| Crystal | Symmetry | System | Functional | Atomic volume [A^3/atom] | lab value |
|---|---|---|---|---|---|
| sperrylite (platinum diarsenide) | - | - | SevenNet-l3i5 (machine-learned potential) | 18.6 | volume 17.71 Å³/atom (diffraction) |
| rutile-type tungsten dioxide | - | - | WC | 11.0 | WO2 (P21/c): volume 11.09 Å³/atom (diffraction) |
| h-scandium nitride | - | - | AM05 | 13.2 | ScN (Fm-3m): volume 10.94 Å³/atom (diffraction) |
| rhombohedral Bi7Sb | R3m, No. 160 | +2% uniaxial strain along [0001] | AM05 | 34.8 | - |
| ZnSiAs2 | P4/mmm | - | DFT (PBEsol) | 16.8 | - |
| orthorhombic nickel monosilicide (NiSi) | Pmmn, No. 59 | - | optB86b-vdW | 11.6 | NiSi (Pnma): volume 12.10 Å³/atom (diffraction) |
| rock-salt indium nitride | - | - | LAK | 13.0 | InN (P63mc): volume 15.39 Å³/atom (diffraction) |
| monoclinic ordered ZnS0.6Te0.4 | C2, No. 5 | +3% uniaxial strain along [010] | PET-OMat-S (machine-learned potential) | 23.8 | - |
| rhombohedral AlInO3 | R32, No. 155 | +3% uniaxial strain along [1-100] | SevenNet-0 (machine-learned potential) | 11.0 | - |
| Pb2HfTiO6 | Pmm2 | - | r2SCAN+rVV10 | 13.4 | - |
| BaW6O18 | P6mm | +1.5% biaxial strain in the (0001) plane | PET-MAD-S 1.6 (machine-learned potential) | 14.8 | - |
| cubic BTO | Pm-3m, No. 221 | +2.4% biaxial strain in the (111) plane | rigid-ion Morse (force field) | 13.3 | unstrained BaTiO3 (Pm-3m): volume 13.61 Å³/atom (diffraction) |
| cubic ordered GaAs0.25P0.75 | P-43m, No. 215 | - | DFT-LDA | 20.6 | - |
| rhombohedral C2NbZr | R-3m, No. 166 | -1.5% uniaxial strain along [0001] | DFT (PBE) | 11.9 | - |
| tetragonal O4TiV | P-42_1m, No. 113 | -1% uniaxial strain along [110] | DFT (PBEsol) | 9.9 | - |
| InGaP2 | P3m1 | +0.8% biaxial strain in the (0001) plane | GFN1-xTB (tight binding) | 24.4 | - |